Calculated properties

compound; symmetry; system; measured; theory; remark; result
Ga4Sb3As; Cm; -; -; r²SCAN; -; "mean As–neighbor distance (4 nearest neighbors) 2.523 Å; mean Sb–neighbor distance (4 nearest neighbors) 2.636 Å"
(100) SnTa2Se4 surface; Imm2, orthorhombic; 5.1 Å slab; -; r²SCAN; -; surface energy σ 0.74 J/m2
2H delafossite AlAgO2; -; -; AlAgO2 (Pna21): band gap 2.83 eV; DD-r²SCANH; -; "computed width of the largest electronic gap close to E_F 3.409 eV; computed electronic gap between occupied and empty levels 3.409 eV"
Pd4Au3Al; I4/mmm; -; -; r²SCAN+D3(BJ); doubtful: it includes the strain energy of another functional's geometry; ΔE_f -0.38 eV/atom
Ni6PtFe7; P4/mmm, tetragonal; Co dopant on a Ni site (Co_{Ni}) (site 2 of 3), doped with 16.7% cobalt; -; PBEsol+DMFT; -; "max. long-lived d moment (PM state) 2.263 μB; max. d-shell μ_inst 2.613 μB"
(11-20) InAuZr surface; P6_3mc, hexagonal; 9.1 Å slab; -; TM; -; work function φ 4.41 eV
(11-20) AlAg3 surface; P-6m2, hexagonal; 8.7 Å slab; -; HISS; -; electronic density of states near the Fermi level (within about 0.2 eV) 0.276 states/eV per atom
Y3Ru2In; P4/mmm; Pb substituting for In, 1 in 4; -; PBEsol; -; energy of substitution 0.05 eV